1. Mo5SiB2 (T2): PBE ρ_calc 8.65 g cm⁻³, energy relative to competing phases 2 meV/atom, E_coh 6.49 eV/atom, DOS at EF 0.62 per eV per atom [observed: density = 8.8 g/cm³ (T2, tetragonal D8)]
2. tetragonal Co2NiGa [I4/mmm, No. 139]: r2SCAN formation enthalpy -0.11 eV/atom
3. VSb2O5 [C2/c, No. 15]: PBE average volume per atom 17.2 A^3/atom [observed: volume = 14.76 Å³/atom (diffraction)]
4. alpha-VIr: r2SCAN ρ_calc 14.86 g cm⁻³, energy relative to competing phases -47 meV/atom, E_coh 6.50 eV/atom, DOS at EF 0.40 per eV per atom
5. lithium copper oxide Li5CuO3 [Imm2, No. 44]: r2SCANh average volume per atom 8.4 A^3/atom
6. layered LiMnO2: PBE formation enthalpy -1.85 eV/atom [observed: LiMnO2 (Pmmn): formation enthalpy = -839.4 kJ/mol (powder, 300 K)]
7. hafnium zirconium nitride Hf2ZrN4 [R-3m, No. 166]: PBE magnetization M 0.00 μB/atom
8. CeOsSi [P4/nmm]: r2SCAN highest magnetic moment on any atom 0.81 μ_B, magnetisation μ0M 0.00 T, unsigned degree of spin polarisation at EF 0.0 %, min(E_non-FM) − EFM -2 meV per magnetic atom
9. KPN2 [I-42d]: r2SCAN ρ_calc 3.29 g cm⁻³, energy relative to competing phases -56 meV/atom, E_coh 4.16 eV/atom
10. Sr2HfTiO6 [P21]: r2SCAN formation enthalpy -3.54 eV/atom
11. YCo2In intermetallic [Pmma, No. 51]: r2SCAN magnetization M 0.00 μB/atom
12. manganese vanadium oxide Mn2VO4 [Fd-3m, No. 227]: r2SCAN (remark: the magnetic order is undecided) magnetization M 0.86 μB/atom
13. NaCaAu2 intermetallic [Cmcm, No. 63]: PBE formation enthalpy -0.55 eV/atom
14. potassium samarium oxide KSmO2 [R-3m, No. 166]: r2SCAN+rVV10 (remark: 4f moments left out) magnetization M 0.00 μB/atom
15. Ca2Ge2ICl5 [P-3m1]: HSE06 calculated energy gap 0.55 eV
16. LuOF [F-43m]: DD-r2SCANH with spin-orbit coupling smallest vertical gap relative to the band gap Eg, both from DD-r2SCANH 0.25 eV
17. LaOsI [P-3m1]: r2SCAN+rVV10 formation enthalpy -0.90 eV/atom
18. sodium iron oxide Na3Fe2O6 [C2, No. 5]: r2SCAN (remark: the magnetic order is undecided) magnetization M 0.09 μB/atom
19. lanthanum manganese vanadium oxide La2MnVO6 [R-3, No. 148]: r2SCAN+rVV10 average volume per atom 12.1 A^3/atom
20. potassium lanthanum platinum arsenide KLa2Pt3As3 [P-6m2, No. 187]: r2SCAN ρ_calc 8.71 g cm⁻³, E_coh 4.98 eV/atom, DOS at EF 0.44 per eV per atom
21. silver ruthenium oxide AgRuO3 [R-3, No. 148]: vdW-DF-cx formation enthalpy -0.69 eV/atom
22. (HCl)(AsCl4)(Cl2)Cl [P-1, No. 2]: r2SCAN+rVV10 calculated energy gap 1.63 eV
23. lutetium tungsten boride LuW4B4 [Immm, No. 71]: r2SCAN calculated energy gap 0.00 eV
24. thallium niobium oxide Tl4Nb4O13 [R3m, No. 160]: HSE06 formation enthalpy -2.02 eV/atom
25. Ni3(BO3)2 [Pnnm, No. 58]: r2SCAN+U highest magnetic moment on any atom 1.71 μ_B, magnetisation μ0M 0.00 T, min(E_non-FM) − EFM -5 meV per magnetic atom
26. Rb2FeCl6 [I4/mmm]: PBE highest magnetic moment on any atom 3.22 μ_B, magnetisation μ0M 0.18 T, unsigned degree of spin polarisation at EF 81 %, min(E_non-FM) − EFM 10 meV per magnetic atom
27. cesium manganese iodide Cs2MnI4 [P21/m, No. 11]: r2SCAN ρ_calc 3.99 g cm⁻³, energy relative to competing phases -9 meV/atom, E_coh 2.79 eV/atom
28. rhombohedral YOF [R-3m]: r2SCAN average volume per atom 13.1 A^3/atom [observed: volume = 13.10 Å³/atom (diffraction)]
29. Mg2CrPSe [P4/nmm, No. 129]: r2SCAN+rVV10 magnetization M 0.00 μB/atom
30. thorium bismuth telluride Th2BiTe [Fm-3m, No. 225]: r2SCAN formation enthalpy -0.97 eV/atom
31. rubidium beryllium hydride RbBe3H7 [P3m1, No. 156]: r2SCAN+rVV10 average volume per atom 11.0 A^3/atom
32. potassium selenide K2Se [P42/mnm, No. 136]: r2SCAN+rVV10 average volume per atom 44.7 A^3/atom [observed: K2Se (Fm-3m): volume = 37.69 Å³/atom (diffraction)]